Calculated properties

a photodiode's simulation (drift-diffusion, with HSE06's gap and AMSET on r²SCAN's bands) run on rhombohedral germanium selenide, wavelength: 1800, thickness: 2500, diameter: 30, bias: 5, gap: HSE06, bands: semilocal finished: photodetector bandwidth = 6.19 GHz, quantum efficiency η at λ = 1800 nm = 73 %, bandwidth-efficiency product (BEP) = 4.49 GHz, J_sat = 2912.4 A/cm²
PBEsol run on cubic La4InS3 (Pm-3m) finished: calculated band gap = 0.0 eV
r²SCAN run on PdBe4B (R3m), spin-orbit: if heavy finished: electrical resistivity of a square nanowire 8 nm wide at 300 K (r2SCAN, with any SOC correction) = 35.0 μΩ-cm
r²SCAN run on rhombohedral Ac3ThBi4 (R-3m) finished: magnetic moment = 0.0 μB per atom
r²SCAN run on antiperovskite Sr3GeO (Pnma) finished: mass density = 4.53 g/cm³, energy above the lowest-energy combination of other phases = -17 meV/atom, cohesive energy E_c = 4.02 eV atom⁻¹
r²SCAN+rVV10 run on orthorhombic K3InP2 (Ibam) finished: shear modulus = 11 GPa, Young's modulus (Y) = 29 GPa
r²SCAN, with independent particles run on tetragonal SrRhAl4Si2 (P4/mmm), gap: HSE06 finished: layer thickness d (OD = 3, λ = 193 nm) = 51 nm, refractive index n of the film at 193 nm = 1.03, extinction coefficient k of the film at 193 nm = 2.22
HSE06 run on monoclinic Mg3As2I12 (P2) finished: formation energy from the elements = -0.7 eV atom⁻¹
DD-r²SCANH with spin-orbit coupling run on triclinic Tl2Ba2Mg11Sb2F34 (P-1) finished: E_g^dir − E_g (DD-r2SCANH) = 0.06 eV
r²SCAN run on rhombohedral B6TeO12 (R-3) finished: calculated band gap = 4.3 eV
AMSET, without screening, in r²SCAN with spin-orbit coupling run on Sn2TeSe (P21/m), temperature: 900, carriers: electrons, doping: 19 finished: AMSET-predicted Seebeck coefficient α at 900 K for 10¹⁹ cm⁻³ electron doping = -463 μV/K
r²SCAN run on tetragonal ZrZnGa4Al10 (P4/mmm) finished: mass density = 4.51 g/cm³, energy above the lowest-energy combination of other phases = 63 meV/atom, cohesive energy E_c = 3.48 eV atom⁻¹, Fermi-level density of states = 0.33 per eV per atom
HSE06 run on monoclinic Al2SiO5 (C2/c), temperature: 300 finished: highest principal lattice thermal conductivity at 300 K from the Peierls–Boltzmann equation with the HSE06 hybrid functional = 22.06 W/(m K), average isotopically pure lattice thermal conductivity at 300 K (BTE, HSE06) = 19.93 W/(m K), relative weight of the four-phonon channel in the scattering of phonons that carry heat, from HSE06-based Boltzmann transport at 300 K = 3.2 %, HSE06 BTE mean free path Λ_50 at 50% thermal conductivity accumulation at 300 K = 42.5 nm, lattice thermal conductivity along the a axis at 300 K from the Boltzmann transport equation with HSE06 = 20.39 W/(m K), BTE-calculated LTC along the b axis at 300 K using HSE06 = 20.19 W/(m K) [lab value: Al2SiO5 (sillimanite, Pnma): thermal conductivity 9.11 W/(m K) (298 K)]
HSE06 run on orthorhombic WMoSe2S2 (Pmc2_1) finished: calculated minimum direct energy gap = 1.87 eV [lab value: WMoSe2S2 (alloy, P63/mmc): optical gap 1.74 eV (nanostructure, UV-Vis absorbance)]
r²SCAN+rVV10 run on trigonal MnGe4Te2 (P-3m1) finished: magnetic moment = 0.0 μB per atom
r²SCAN+rVV10 run on orthorhombic Sm11Ni4In9 (Cmmm) finished: bulk elastic modulus = 69 GPa
HSE06 run on Al2TiO5 (Cm) finished: calculated minimum direct energy gap = 5.11 eV, mass density = 3.85 g/cm³, energy above the lowest-energy combination of other phases = 107 meV/atom [lab value: Al2TiO5 (Cmcm): density 3.702 g/cm³]
Boltzmann equation in r²SCAN+U run on orthorhombic CuPd2O3 (Cccm), temperature: 300 (remark: without scattering by spins) finished: mean phonon thermal conductivity κ_ph at 300 K calculated using r2SCAN with a Hubbard U correction = 54.7 W/(m K), lowest directional κ_L at 300 K (r2SCAN+U, phonon BTE) = 46.92 W/(m K), ratio of maximum to minimum directional lattice thermal conductivity at 300 K from the Boltzmann transport equation with r2SCAN+U = 1.27
PBEsol, with HSE06's band energies run on CdI2-type silicon disulfide, carriers: electrons finished: mobility of electrons along the most favourable axis, calculated with full matrix elements = 170 cm²/Vs, μ_n (basal plane) = 170 cm²/Vs, electron mobility μ_n parallel to c (tetragonal, trigonal or hexagonal symmetry) = 19 cm²/Vs, n-type weighted mobility μ_n(m_d*/m_0)^(3/2) = 450 cm²/Vs, electron momentum relaxation time = 26 fs, thermopower magnitude at an electron density of 10¹⁸ cm⁻³ from the same model = 530 μV/K
r²SCAN run on hexagonal NaTiO2 (P6_3/mmc) finished: lowest of the three principal plasma energies = 0.03 eV, middle principal plasma frequency normalised by the highest = 1, solar absorptance of a flat surface = 68 %, daylight transmittance at a film thickness of 10 nm = 98 %, plasmonic figure of merit −ε′/ε″ at 633 nm = 0.00, R(633 nm) = 25 %
r²SCAN run on cubic lead scandium antimonate (Pb2ScSbO6) (Pa-3) finished: mass density = 8.34 g/cm³, energy above the lowest-energy combination of other phases = 32 meV/atom, cohesive energy E_c = 4.97 eV atom⁻¹
r²SCAN+rVV10 run on orthorhombic RuIn2 (Fddd) finished: mass density = 10.14 g/cm³, energy above the lowest-energy combination of other phases = 157 meV/atom, cohesive energy E_c = 4.04 eV atom⁻¹, Fermi-level density of states = 0.05 per eV per atom
r²SCAN run on tetragonal RbCo2As2 (I4/mmm) finished: mass density = 5.81 g/cm³, energy above the lowest-energy combination of other phases = -52 meV/atom
r²SCAN, with independent particles run on Ta2Os3IrZn2 (Pn-3m), gap: HSE06, wavelength: 405, period: 100, width: 30, height: 150 finished: refractive index n of the film at 405 nm = 4.81, extinction coefficient k of the film at 405 nm = 3.21
r²SCAN run on rhombohedral zinc hexafluorostannate (ZnSnF6) (R-3) finished: magnetic moment = 0.0 μB per atom
r²SCAN run on orthorhombic Ga2VO4 (Imma) finished: largest atom-resolved magnetic moment = 2.08 Bohr magnetons, volume magnetization μ_0M = 0.00 T, magnitude of the spin polarisation of the Fermi-level density of states = 0.00 %, energy by which FM order is favored over the best competing order = -115 meV per magnetic atom
r²SCAN+rVV10 run on trigonal NaAgGaAlO4 (P3m1) finished: formation energy from the elements = -2.1 eV atom⁻¹
PBEsol run on orthorhombic chromium monoboride finished: bulk elastic modulus = 322 GPa [lab value: bulk modulus 269 GPa (powder, X-ray diffraction under hydrostatic compression)]
HSE06 run on tetragonal KGe2AsTe (P4_2) finished: calculated minimum direct energy gap = 0.98 eV
HSE06 run on trigonal CsHg2AlTe4 (P3_121) finished: calculated minimum direct energy gap = 1.93 eV
r²SCAN+rVV10 run on triclinic MgInGaTe2Se2 (P1) finished: mass density = 4.95 g/cm³, energy above the lowest-energy combination of other phases = 42 meV/atom, cohesive energy E_c = 3.30 eV atom⁻¹
r²SCAN run on orthorhombic CsGaP (Immm) finished: formation energy from the elements = -0.4 eV atom⁻¹